Calculations on Fr4Na4Te3Se in I4mm (+3% uniaxial strain along [110], other dimensions held) with HISS yield a lowest zone-centre optic mode frequency (negative when imaginary) of 25.26 cm⁻¹.
Calculations on AlB2-type hafnium diboride with r2SCAN meta-GGA yield an electrical resistivity at 300 K of 5.0 μΩ·cm. Experimentally, it has a resistivity of 11 μΩ cm.
Calculations on monoclinic ZnTeO4 in P2/c (+3.6% biaxial strain in the (010) plane) with HSE06 hybrid DFT yield a maximum first-shell bond length around oxygen of 2.267 Å and a lattice strain Δd/d0 of the (010) planes of -3.011 %.
Calculations on rhombohedral Sn3Si7 in R3m with DFT-LDA (remark: doubtful: it includes the strain energy of another functional's geometry) yield an E_form of 0.12 eV/atom.
With GAM, we obtain for trigonal RbNaZn2As2 in P-3m1 a calculated band gap of 0.15 eV.
With DFT (PBEsol), we obtain for monoclinic Mg3ZnS3Te in Pm (remark: without LO-TO splitting) an ω_max(Γ) of 342 cm⁻¹.
Calculations on tetragonal Li2O (dilithium oxide) in P42/mnm (-2.4% biaxial strain in the (110) plane) with PET-OMat-S (machine-learned potential) yield a strain energy per atom of 7.205 meV per atom and a mean biaxial stress (tension positive) of -5.252 GPa.
Calculations on rhombohedral BeCd2ZnSe4 in R3m with PET-OMAD-S (machine-learned potential) yield an E_form of -0.58 eV/atom.
Calculations on ZrCr2SiC4 in P3m1 (on the lattice of TiCr2SiC4) with TPSS (remark: doubtful: the average over energy may be far from the value at the Fermi level itself, and can even change the other way) yield a DOS within ~0.2 eV of EF of 0.468 states/eV per atom.
With r2SCAN+rVV10, we obtain for orthorhombic SnS (stannous sulfide) in Cmc21 (at 2 GPa) a maximum first-shell bond length around tin of 2.666 Å and a relative volume change of -5.776 %.
With MACE-MPA-0 (machine-learned potential), we obtain for rhombohedral CsSbS2 in R-3m an E_form of -0.64 eV/atom.
With r2SCAN meta-GGA, we obtain for monoclinic Cs4SiGeS6 in Cm (at 8 GPa) a calculated direct gap Eg,dir of 3.096 eV.
Calculations on monoclinic PbSnSSe in P2/m (+1.6% biaxial strain in the (010) plane) with HSEsol+SOC yield a strain energy per atom of 6.422 meV per atom and a mean biaxial stress (tension positive) of 1.611 GPa.
Calculations on 4H-gallium monoselenide (+2% uniaxial strain along [11-20]) with HSE06+D3(BJ) yield a calculated direct gap Eg,dir of 1.666 eV. Measurements on GaSe (P63mc) find a band gap of 3.5 eV (film, 1 layer, 77 K, scanning tunnelling spectroscopy).
With DFT-LDA, we obtain for rock-salt BaO in Fm-3m (+1% biaxial strain in the (001) plane, other dimensions held) a calculated direct gap Eg,dir of 1.719 eV. Measurements on unstrained BaO (NaCl type, Fm-3m) find a smallest direct gap of 3.98 eV (single crystal, 2 K, direct gap at X point).
With vdW-DF-cx, we obtain for Mo3Al2 in P4/mbm a DOS within ~0.2 eV of EF of 0.839 states/eV per atom.
With HSE06 hybrid DFT, we obtain for Cs2PbZn2Se3S in Cm a ρ of 5.263 g cm⁻³, a mean nearest-neighbour (NN) spacing of 2.766 Å, a cell length b of 4.232 Å, a lattice parameter c of 8.469 Å, a conventional unit cell angle β of 110.0 deg and an average of the 10 shortest interatomic distances from the Pb site of 3.296 Å.
With r2SCAN+D3(BJ)-ATM, we obtain for orthorhombic InGaAl3P5 in Imm2 (+1% biaxial strain in the (001) plane) an atomic volume of 21.4 A^3/atom.
With mBEEF, we obtain for orthorhombic La2CoAg3Si4 in C222 (remark: not the ground state) a magnetization M of 0.17 Bohr magnetons per atom.
Calculations on cubic MgZrNi2 in Fm-3m (+1.5% shear strain between [001] and [110]) with r2SCAN meta-GGA yield a lowest zone-centre optic mode frequency (negative when imaginary) of 113.6 cm⁻¹.
With HSE06 hybrid DFT, we obtain for high-cristobalite aluminium orthophosphate an atomic volume of 17.5 A^3/atom. Measurements on AlPO4 (P3121) find a volume of 12.89 Å³/atom (diffraction).
Calculations on orthorhombic Ba2Bi3 in Immm (+1% biaxial strain in the (001) plane) with DFT (PBEsol) yield a DOS within ~0.2 eV of EF of 0.467 states/eV per atom, a strain energy per atom of 1.974 meV per atom and a mean biaxial stress (tension positive) of 0.825 GPa.
Calculations on SnGeSe4 in Cmmm with HSE06 hybrid DFT yield a calculated band gap of 0.00 eV.
With PBEsol+DMFT, we obtain for Ni2CuAl in I4/mmm (-0.5% biaxial strain in the (001) plane) a largest paramagnetic-state d-shell local moment at long times of 0.032 μ_B, a max. instantaneous d moment of 0.957 μ_B and a m*/m_band of 1.222.
Calculations on tetragonal InGa2AlP4 in I-4 with evGW@r2SCAN yield a calculated band gap of 2.48 eV.
With DFT-LDA, we obtain for trigonal HfSeTe in P3m1 (+2% biaxial strain in the (0001) plane) a DOS within ~0.2 eV of EF of 0.225 states/eV per atom, a mean magnitude of the group velocity on the Fermi surface of 3.831 10⁵ m/s and a mean biaxial stress (tension positive) of 1.978 GPa.
Calculations on PdNiAuIn in Pmmm (-3% biaxial strain in the (001) plane) with r2SCAN meta-GGA yield a DOS within ~0.2 eV of EF of 0.285 states/eV per atom, a strain energy per atom of 21.14 meV per atom and a mean biaxial stress (tension positive) of -7.707 GPa.
Calculations on AuAg4Sn in Pm with HSE06 hybrid DFT yield an atomic volume of 18.7 A^3/atom.
Calculations on rhombohedral ZnCd4S2Se3 in R3m with Stillinger-Weber (force field) yield an atomic volume of 25.4 A^3/atom.
Calculations on rhombohedral Cd4MgS5 in R3m with r2SCAN meta-GGA (remark: without LO-TO splitting) yield an ω_max(Γ) of 372 cm⁻¹.
Calculations on tetragonal Sr3Sc2Cu2O5S2 in I4/mmm with DD-PBE0 yield a calculated band gap of 3.31 eV. Experimentally, it has a band gap of 3.3 eV (polycrystal, 295 K, diffuse reflectance).
Calculations on LiCaTeI in R3m with PET-OMat-S+D3(BJ) (machine-learned potential) yield an atomic volume of 38.1 A^3/atom.